formula  symmetry  functional  theoretical bandgap energy [eV]  experimental value
M-YTaO₄  -  HSE  5.74  band gap = 5.0 eV (transmittance)
AgGa3As2S2  Pmc21  HSE  1.32  -
CdZnGa₃As₃S₂  Cm  HSE  1.49  -
CdIn₂SnP₄  I4̄  G0W0 with spin-orbit coupling  1.16  -
BaTaNbO6  R3  r2SCANh  5.49  -
Ti₃SiC₃  P6₃mc  r²SCAN  0.00  -
KMgHF2  P63/mmc  HSE  5.82  -
RbCuTeS₃  P2₁3  DD-r2SCANH with spin-orbit coupling  3.21  RbCuTeS3 (P21/c): band gap = 1.95 eV